First-principles data

r2SCAN gives ordered Mg0.5Zn0.5O (space group Pmc2_1, #26) (+0.8% strain applied along the [100] axis) an atomic volume of 12 Å3/atom. PBEsol predicts that ordered PbZr0.5Ti0.5O3 (space group Pmm2, #25) (+0.75% strain applied along the [100] axis) has an atomic volume of 14 Å3/atom. PBE+U predicts that VMoO5 (space group P4/n) has an atomic volume of 15 Å3/atom. Measurements on VMoO5 (P4/n) find a volume of 13.30 Å³/atom (diffraction). r2SCAN gives NiSnO3 (space group R3c, #161) an atomic volume of 11 Å3/atom. PBEsol predicts that Lu2Si2O7 (space group P2_1/m, #11) has an atomic volume of 12 Å3/atom. As measured, Lu2Si2O7 (C2/m) has a volume of 12.51 Å³/atom (293 K, diffraction). PBE gives In5GaN6 (space group Pm, #6) an atomic volume of 15 Å3/atom. PET-OMat-S (machine-learned potential) gives Nb3WC2 (space group Cm) (-0.5% uniaxial strain along [001]) an atomic volume of 14 Å3/atom. MACE-MPA-0+D3(BJ) (machine-learned potential) gives ordered Ti0.5Zr0.5O2 (space group R-3m, #166) an atomic volume of 10 Å3/atom. LDA predicts that Heusler MnNi2Ge (space group Fm-3m) (at 2.5 GPa) has an atomic volume of 11 Å3/atom. PBE predicts that Ga3ScO6 (space group R-3, #148) (ordering with R-3 symmetry, 29% of pairs unlike) has an atomic volume of 11 Å3/atom. MACE-MPA-0 (machine-learned potential) predicts that BaAl2SnO6 (space group R32) (at 2.5 GPa) has an atomic volume of 11 Å3/atom. revPBE gives SnCdSSe (space group Pmm2, #25) an atomic volume of 34 Å3/atom. r2SCAN predicts that Zr3Ti5Si8 (space group Pmm2) has an atomic volume of 16 Å3/atom. PBEsol gives Ag3As (space group Pmm2, #25) (+1% isotropic strain within the (001) plane) an atomic volume of 17 Å3/atom. SevenNet-0 (machine-learned potential) gives Sr2Zr2O3S3 (space group Pmmm) an atomic volume of 20 Å3/atom. EAM (force field) gives L12-ordered Au3Cu an atomic volume of 16 Å3/atom. In experiments on it, the volume is 15.76 Å³/atom (diffraction). PBEsol predicts that ordered AlP0.25As0.5Sb0.25 (space group Pm, #6) has an atomic volume of 24 Å3/atom. rVV10 predicts that Ge2C3 (space group R3m, #160) has an atomic volume of 12 Å3/atom. PET-OMat-S (machine-learned potential) predicts that HfTa2Nb2N5 (space group R3m, #160) has an atomic volume of 11 Å3/atom. PBEsol gives HfWNi2 (space group Pmmm, #47) an atomic volume of 14 Å3/atom. PBEsol predicts that ordered NiGe0.5Si0.5 (space group P2_1/m, #11) (+1% isotropic strain within the (001) plane) has an atomic volume of 13 Å3/atom. r2SCAN predicts that B3 ZnO has an atomic volume of 12 Å3/atom. When ZnO (P63mc) is measured, the volume is 11.80 Å³/atom (diffraction). LDA predicts that ordered Si0.5Ge0.25Sn0.25 (space group P3m1, #156) (+1.5% strain applied along the [11-20] axis) has an atomic volume of 24 Å3/atom. PBE+D3(BJ) gives Hf2P3I3 (space group Pm, #6) (-0.8% isotropic strain within the (001) plane) an atomic volume of 25 Å3/atom. AM05 predicts that Mg3Na2P2S (space group P4/mmm, #123) has an atomic volume of 19 Å3/atom. PBEsol predicts that Pb3ZnTe4 (space group Cmmm, #65) has an atomic volume of 31 Å3/atom. PET-MAD-S 1.6 (machine-learned potential) gives LiCl (space group P63mc) an atomic volume of 20 Å3/atom. Measurements on LiCl (Fm-3m) find a volume of 17.00 Å³/atom (diffraction). PBE+D3(BJ) predicts that MgZrO3 (space group P4mm, #99) has an atomic volume of 14 Å3/atom. MACE-MPA-0 (machine-learned potential) gives LiLaCdP2 (space group Pmmm, #47) an atomic volume of 20 Å3/atom. PET-OMat-S (machine-learned potential) predicts that In2AlAsSb2 (space group P3m1, #156) (+2% isotropic strain within the (0001) plane) has an atomic volume of 33 Å3/atom. AM05 gives BaTaO3 (space group Pm-3m, #221) an atomic volume of 14 Å3/atom. PET-OMat-S (machine-learned potential) predicts that NbTaCSi (space group R3m, #160) (at 2.5 GPa) has an atomic volume of 14 Å3/atom.